Computed values

Compound, Space group, Case, Method, Remark, net magnetic moment μ [μB/atom], experiment
V3Fe2, P4/mmm, -, PBEsol, doubtful: two programs disagree under PBEsol, 0.21, -
(010)-oriented orthorhombic Ti2Cu3Al surface, "Cmmm, #65", 12.7 Å thick, PBEsol, -, 0.18, -
tetragonal DyAgCu4, "I-4m2, #119", -, HSE06, -, 0.88, "DyAgCu4 (AuBe5 type, F-43m): saturation moment per atom 1.47 μB (polycrystal, 4.2 K, extrapolated to infinite field, Faraday magnetization)"
(101)-oriented tetragonal La3Cr2N6 surface, "I4/mmm, #139", 11.2 Å thick, r2SCAN, doubtful, 0.26, -
(11-20)-oriented rhombohedral NbV2C2 surface, "R-3m, #166", 7.5 Å thick, HSE03, -, 0.17, -
CoNi7, Fm-3m, -, MS0, -, 0.87, -
XA-type Fe2CoSi, -, -, BEEF-vdW, -, 1.24, "saturation moment per atom 1.22 μB (polycrystal, 5 K, SQUID magnetometry at 5 T)"
L10 CoNi, P4/mmm, "(110) surface, 3.4 Å film", r²SCAN+SOC, -, 1.36, -
NiAgPd2In, Cm, -, r2SCAN, -, 0.25, -
Fe2Nb2O7, C2/m, -, MVS, -, 0.73, -
(11-20)-oriented trigonal BaIrPtO6 surface, "P312, #149", 7.9 Å thick, HSE06, -, 0.04, -
MnPSe4, C2/m, "sheet, 2 layers", HSE06, -, 0.40, -